DFT results

Calculations on CoMn₂Si₃ (space group Cmmm) with PET-OMat-S (machine-learned potential) (remark: not the ground state; without LO-TO splitting) yield a highest phonon wavenumber at q = 0 (without LO–TO splitting) of 448 cm⁻¹.
Calculations on AsSbSTe₂ (space group Imm2) with SevenNet-l3i5 (machine-learned potential) (remark: without LO-TO splitting) yield a highest phonon wavenumber at q = 0 (without LO–TO splitting) of 215 cm⁻¹.
Calculations on Sr2In6Pb (space group P-3m1) with MACE-MPA-0 (machine-learned potential) (remark: without LO-TO splitting) yield a highest phonon wavenumber at q = 0 (without LO–TO splitting) of 111 cm⁻¹.
With MACE-MPA-0 (machine-learned potential), we obtain for BaSbAsO6 (space group P312) (remark: without LO-TO splitting) a highest phonon wavenumber at q = 0 (without LO–TO splitting) of 673 cm⁻¹.
Calculations on Cd₅Hg₂S₇ (space group I4̄m2) with DFT (r2SCAN) (remark: without LO-TO splitting) yield a highest phonon wavenumber at q = 0 (without LO–TO splitting) of 290 cm⁻¹.
Calculations on AgCuS (space group Cmcm) (-3% biaxial strain in the (001) plane, other dimensions held) with SevenNet-0 (machine-learned potential) (remark: without LO-TO splitting) yield a highest phonon wavenumber at q = 0 (without LO–TO splitting) of 315 cm⁻¹.
Calculations on PbNbS3 (space group Pm-3m) with PET-MAD-S 1.6 (machine-learned potential) (remark: without LO-TO splitting) yield a highest phonon wavenumber at q = 0 (without LO–TO splitting) of 332 cm⁻¹.
With MACE-MPA-0 (machine-learned potential), we obtain for Al₄NPAs₂ (space group P4̄m2) (remark: doubtful: it relaxed to a cell whose proportions differ from the given one's by over 8%; without LO-TO splitting) a highest phonon wavenumber at q = 0 (without LO–TO splitting) of 460 cm⁻¹.
Calculations on InPd₆Ge (space group Fmmm) with SevenNet-0 (machine-learned potential) (remark: without LO-TO splitting) yield a highest phonon wavenumber at q = 0 (without LO–TO splitting) of 169 cm⁻¹.
With DFT (LDA), we obtain for Pb₂GeO₄ (space group I4/mmm) (remark: without LO-TO splitting) a highest phonon wavenumber at q = 0 (without LO–TO splitting) of 629 cm⁻¹.
Calculations on CdSiSbAs (space group I2₁2₁2₁) with DFT-PBEsol (remark: without LO-TO splitting) yield a highest phonon wavenumber at q = 0 (without LO–TO splitting) of 356 cm⁻¹.
With rev-vdW-DF2, we obtain for Sc₂Se₂S (space group R3m) (remark: without LO-TO splitting) a highest phonon wavenumber at q = 0 (without LO–TO splitting) of 325 cm⁻¹.
With MACE-MPA-0 (machine-learned potential), we obtain for AgAuY (space group I4mm) (remark: without LO-TO splitting) a highest phonon wavenumber at q = 0 (without LO–TO splitting) of 153 cm⁻¹.
Calculations on BaZnSb2 (space group P4/nmm) with DFT-PBEsol (remark: without LO-TO splitting) yield a highest phonon wavenumber at q = 0 (without LO–TO splitting) of 183 cm⁻¹.
Calculations on Bi₂CN₂O₂ (space group P3̄m1) with DFT (LDA) (remark: without LO-TO splitting) yield a highest phonon wavenumber at q = 0 (without LO–TO splitting) of 2063 cm⁻¹.
With MACE-MPA-0 (machine-learned potential), we obtain for Co₂MoTi₃ (space group P3̄m1) (remark: without LO-TO splitting) a highest phonon wavenumber at q = 0 (without LO–TO splitting) of 264 cm⁻¹.
With DFT-PBEsol, we obtain for Li3PO4 (space group Pnma) (remark: without LO-TO splitting) a highest phonon wavenumber at q = 0 (without LO–TO splitting) of 1123 cm⁻¹. As measured, it has a highest zone-centre phonon of 1153 cm⁻¹ (powder, infrared absorption).
With EAM (force field), we obtain for AlCu (space group Pm3̄m) (remark: without LO-TO splitting) a highest phonon wavenumber at q = 0 (without LO–TO splitting) of 240 cm⁻¹.
With rVV10, we obtain for SnCu₅Mg (space group P4/mmm) (remark: without LO-TO splitting) a highest phonon wavenumber at q = 0 (without LO–TO splitting) of 310 cm⁻¹.
With r²SCAN+D3(BJ), we obtain for C₆H₁₅Cl₃CuN₂O (space group Pna2₁) (P = 0.5 GPa) (remark: without LO-TO splitting) a highest phonon wavenumber at q = 0 (without LO–TO splitting) of 3410 cm⁻¹.
Calculations on CSe₂ (space group P4₂/mnm) (P = 0.5 GPa) with PET-OMAD-S+D3(BJ) (machine-learned potential) (remark: without LO-TO splitting) yield a highest phonon wavenumber at q = 0 (without LO–TO splitting) of 1281 cm⁻¹.
Calculations on C₁₂H₁₄Ru (space group P2₁2₁2₁) (P = 4.5 GPa) with PET-OMAD-S+D3(BJ) (machine-learned potential) (remark: without LO-TO splitting) yield a highest phonon wavenumber at q = 0 (without LO–TO splitting) of 3160 cm⁻¹.
With PET-OMat-S (machine-learned potential), we obtain for NiFe₃N₄ (space group P4̄3m) (remark: without LO-TO splitting) a highest phonon wavenumber at q = 0 (without LO–TO splitting) of 623 cm⁻¹.
Calculations on HfSrSb₂O₈ (space group P3̄m1) with MACE-MPA-0 (machine-learned potential) (remark: without LO-TO splitting) yield a highest phonon wavenumber at q = 0 (without LO–TO splitting) of 887 cm⁻¹.
Calculations on Sn₄AuAg₂ (space group C2/m) with PET-OMat-S (machine-learned potential) (remark: without LO-TO splitting) yield a highest phonon wavenumber at q = 0 (without LO–TO splitting) of 151 cm⁻¹.
With PET-OMat-S (machine-learned potential), we obtain for Pb₃Cr₃STe₅ (space group Cm) (remark: without LO-TO splitting) a highest phonon wavenumber at q = 0 (without LO–TO splitting) of 234 cm⁻¹.
Calculations on C₃H₂₀Cl₂N₂O₅Pt (space group P1̄) (P = 1.5 GPa) with r²SCAN+D3(BJ) (remark: without LO-TO splitting) yield a highest phonon wavenumber at q = 0 (without LO–TO splitting) of 3776 cm⁻¹.
Calculations on Ir₂Ta (space group Cmmm) with PET-OMat-S (machine-learned potential) (remark: without LO-TO splitting) yield a highest phonon wavenumber at q = 0 (without LO–TO splitting) of 196 cm⁻¹.
Calculations on K₂BeF₄ (space group I4̄2m) with PET-MAD-S 1.6 (machine-learned potential) (remark: without LO-TO splitting) yield a highest phonon wavenumber at q = 0 (without LO–TO splitting) of 777 cm⁻¹.
Calculations on Ni₃Pt₅ (space group Cmmm) with MACE-MPA-0 (machine-learned potential) (remark: without LO-TO splitting) yield a highest phonon wavenumber at q = 0 (without LO–TO splitting) of 208 cm⁻¹.
Calculations on ZnAl₂Fe₉ (space group P3̄m1) with PET-OMat-S (machine-learned potential) (remark: without LO-TO splitting) yield a highest phonon wavenumber at q = 0 (without LO–TO splitting) of 356 cm⁻¹.
Calculations on SrAuZn2Ga (space group I4mm) with DFT-PBEsol (remark: without LO-TO splitting) yield a highest phonon wavenumber at q = 0 (without LO–TO splitting) of 187 cm⁻¹.